{"formula": "ScCoBC", "sg": "Pmm2", "case": "(1,1) superlattice", "xc": "PBEsol", "E_f [eV/atom]": -0.4}
{"formula": "ZrScCu4Ag6", "sg": "Pmn2_1", "case": "(2,2) superlattice", "xc": "r2SCAN", "E_f [eV/atom]": 0.0}
{"formula": "Sn2Ge2SSe3", "sg": "Pm", "case": "2 + 2 superlattice", "xc": "r2SCAN+rVV10", "ρ [g/cm3]": 5.422, "average nearest-neighbor distance [Å]": 2.581, "length of lattice vector a [Å]": 4.572, "lattice constant b [Å]": 3.913, "cell length c [Å]": 11.16, "β angle of the conventional unit cell [°]": 90.01}
{"formula": "NbRu2Ti", "sg": "P4/mmm", "xc": "r2SCAN", "computed band gap [eV]": 0.0}
{"formula": "Ag2CuNi", "sg": "Cmm2", "case": "2 + 2 superlattice", "xc": "PET-OMat-S (machine-learned potential)", "E_f [eV/atom]": 0.1}
{"formula": "Fe6RuIr", "sg": "P-6m2", "case": "(1,1) superlattice", "xc": "SevenNet-0 (machine-learned potential)", "G_Hill [GPa]": 42.38, "isotropic Young's modulus in the Voigt–Reuss–Hill (VRH) scheme [GPa]": 116.3, "highest Γ-point phonon frequency of the simulation cell [cm⁻¹]": 280.9, "VRH Poisson's ratio": 0.372, "isotropic aggregate V_P [km/s]": 4.369, "shear sound speed (polycrystalline) [km/s]": 1.975}
{"formula": "cubic LaAlO3", "sg": "Pm-3m", "xc": "rSCAN", "remark": "doubtful", "hole effective mass m_h* harmonically averaged over directions [m_e]": 0.926}
{"formula": "Fe4Al3Si", "sg": "P4/mmm", "xc": "PBEsol+DMFT", "computed band gap [eV]": 0.0}
{"formula": "HfCoPdIn", "sg": "P4/nmm", "xc": "PBEsol", "E_f [eV/atom]": -0.5}
{"formula": "LaYIr2As2", "sg": "Imm2", "case": "(1,1) superlattice", "xc": "MS0", "V/N [Å3/atom]": 21}
{"formula": "BiSeCl (bismuth selenochloride)", "sg": "P6_3mc", "xc": "rev-vdW-DF2", "C44 [GPa]": 10.24, "VRH Poisson's ratio": 0.270}
{"formula": "Nb2RuCo3", "sg": "R-3m", "xc": "PET-OMat-S (machine-learned potential)", "bulk modulus B_0 [GPa]": 224}
{"formula": "TiSnSe2S2", "sg": "P2/m", "case": "(2,2) superlattice", "xc": "HSE06+D3(BJ)", "remark": "doubtful: it includes the strain energy of another functional's geometry", "E_f [eV/atom]": -0.9}
{"formula": "LiYbAg2Sb2", "sg": "P-3m1", "xc": "MS0", "remark": "doubtful: it includes the strain energy of another functional's geometry", "E_f [eV/atom]": -0.5}
{"formula": "EuAgAs", "sg": "P63/mmc", "lab value": "saturation moment per atom = 2.217 μB (single crystal, in a saturating field, in the basal plane, 2 K, dc magnetization at 9 T)", "xc": "PBEsol", "net magnetization [μ_B/atom]": 2.3}
{"formula": "Hf2Pd2Ni2ZnGa", "sg": "P-4m2", "case": "(1,1) superlattice", "xc": "MS2", "remark": "doubtful: it includes the strain energy of another functional's geometry", "E_f [eV/atom]": -0.6}